According to EAM (force field), Fe2Ni3Cu (P4/mmm) has a volume of 11 Å³ per atom. At the DFT (r2SCAN) level, Pb6S2SeTe3 (C2/m) shows a volume of 31 Å³ per atom. At the HISS level, TaCo4Al3 (P4/mmm) shows a volume of 12 Å³ per atom. According to DFT (r2SCAN), PtAg3 (I4/mmm) has a volume of 17 Å³ per atom. According to SevenNet-0 (machine-learned potential), hcp elemental ruthenium has a volume of 14 Å³ per atom. In the lab, it shows a volume of 13.57 Å³/atom (diffraction). According to MACE-MPA-0 (machine-learned potential), MoNi4Pd2Zn (P-4m2) has a volume of 13 Å³ per atom. At the DFT (PBEsol) level, CoNi4Si10 (C2/m) shows a volume of 13 Å³ per atom. At the MACE-MPA-0+D3(BJ) (machine-learned potential) level, NaSrSbCl6 (P312) shows a volume of 29 Å³ per atom. According to DFT (PBEsol), NdTeF (P4/nmm) has a volume of 21 Å³ per atom. At the DFT (r2SCAN) level, SnGe3C2 (P3m1) shows a volume of 17 Å³ per atom. At the mBEEF level, HfTiSi (P4/nmm) shows a volume of 17 Å³ per atom. According to DFT (PBEsol), Co2CrGaO6 (R3) has a volume of 9 Å³ per atom. At the DFT (r2SCAN) level, Co6Al5Ga3 (Pm) (Pm order with 75% unlike pairs) shows a volume of 13 Å³ per atom. At the DFT (r2SCAN) level, Sr2ZrIrO6 (C2/m) shows a volume of 13 Å³ per atom. According to DFT (PBEsol), In2PAs (Pm) (+2.4% biaxial strain in the (001) plane) has a volume of 28 Å³ per atom. At the MACE-MPA-0+D3(BJ) (machine-learned potential) level, β-trigermanium tetranitride (+3% biaxial strain in the (11-20) plane) shows a volume of 13 Å³ per atom.